cubic Sr$_{2}$ZrTaO$_{6}$ (Fm$\bar{3}$m), -1.5% axial strain in the [110] direction; r²SCAN+SOC; density of states within about 0.2 eV of the Fermi level 0.196 states/eV per atom
Rh3Pt4 (Immm), at 8 GPa; r²SCAN; density of states within about 0.2 eV of the Fermi level 1.655 states/eV per atom
trigonal VMoS$_{3}$Se (P3m1); LDA; net moment 0.1 μB/atom
Sc4PdNi3 (R-3m), -3% biaxial strain in the (0001) plane, other dimensions held; SOGGA; density of states within about 0.2 eV of the Fermi level 0.646 states/eV per atom; energy relative to the unstrained cell 27.30 meV/atom; mean in-plane stress, positive in tension -9.731 GPa
orthorhombic Sc$_{6}$Cu$_{4}$AlIn (Pmmm); PBEsol (remark: doubtful: it relaxed to a cell whose proportions differ from the given one's by over 8%); volume 18 Å³/atom
trigonal B$_{2}$S$_{3}$ (P3$_{1}$21); MACE-MPA-0+D3(BJ) (machine-learned potential); lowest optical phonon at the zone centre (negative if imaginary) 51.20 cm⁻¹
Ru, (0001) in-plane biaxial strain of +1.6%; PBEsol; volume 14 Å³/atom; vs observed: unstrained Ru (P63/mmc): volume = 13.57 Å³/atom (diffraction)
Y2SiCrO8 (I-4, No. 82), at p = 2 GPa; HSE06; onset of strong absorption (10 per μm) 2.290 eV; reflectance at 589 nm 21.82 %; refractive index at 589 nm 2.739; extinction coefficient at 589 nm 0.184; refractive index at 193 nm 1.849; extinction coefficient at 193 nm 0.718
Re$_{2}$S$_{2}$SeTe, two-dimensional structure, in the W$_{2}$S$_{2}$SeTe lattice; r²SCAN (remark: doubtful); work function 4.9 eV
monoclinic CuAgGeS$_{3}$ (Cm); HSE06; calculated smallest direct gap 0.656 eV
monoclinic BiSe$_{2}$ (C2/m); rMS-RPBEl; hole mass (harmonic mean over directions) 0.234 m_e
trigonal Lu$_{3}$C$_{2}$ (P$\bar{3}$m1); WC; density of states within about 0.2 eV of the Fermi level 0.492 states/eV per atom
hexagonal V$_{4}$InAlC$_{2}$ (P$\bar{6}$m2); PET-OMat-S (machine-learned potential); lowest optical phonon at the zone centre (negative if imaginary) 88.16 cm⁻¹
BrI (Cmcm), -2% biaxial strain in the (001) plane; LDA; calculated smallest direct gap 1.420 eV
AgZn5 (Cmmm); SOGGA; density of states within about 0.2 eV of the Fermi level 0.280 states/eV per atom; energy relative to the P-62m structure 45.93 meV/atom
Sc3Se2S (Immm); MACE-MPA-0 (machine-learned potential); lowest optical phonon at the zone centre (negative if imaginary) 81.98 cm⁻¹
trigonal In$_{3}$Ga$_{4}$BSb$_{8}$ (P3m1); r²SCAN; volume 30 Å³/atom
trigonal LaYCu$_{2}$Si$_{2}$ (P$\bar{3}$m1); HSE06; calculated band gap 0.0 eV
rhombohedral B$_{5}$AlN$_{4}$P$_{2}$ (R3), (0001) in-plane biaxial strain of +0.5%; HSE06; strain normal to the (0001) plane -0.271 %
orthorhombic SrO$_{2}$ (Pnma), (001) in-plane biaxial strain of +1.6%; r²SCAN; volume 18 Å³/atom; vs observed: unstrained SrO2 (I4/mmm): volume = 13.76 Å³/atom (diffraction)
AsCl2F (Cm); DD-RSH-CAM; calculated band gap 6.2 eV
orthorhombic Y$_{2}$ScGaN$_{4}$ (Cmmm); PET-OMAD-S (machine-learned potential); shear modulus (Hill average) 106.8 GPa; Young's modulus (Hill average) 264.0 GPa; Poisson's ratio (Hill average) 0.236; longitudinal speed of sound in a polycrystal 7.344 km/s; transverse speed of sound in a polycrystal 4.319 km/s; elastic Debye temperature 611.9 K
tetragonal Rb$_{2}$CaBr$_{4}$ (I4/mmm); G0W0+BSE; binding energy of the lowest direct exciton 0.869 eV; energy of the lowest bright exciton 5.918 eV; refractive index at 589 nm with excitons 1.707
tetragonal YScSi (I4/mmm); PBEsol (remark: doubtful: the average over energy may be far from the value at the Fermi level itself, and can even change the other way); density of states within about 0.2 eV of the Fermi level 1.306 states/eV per atom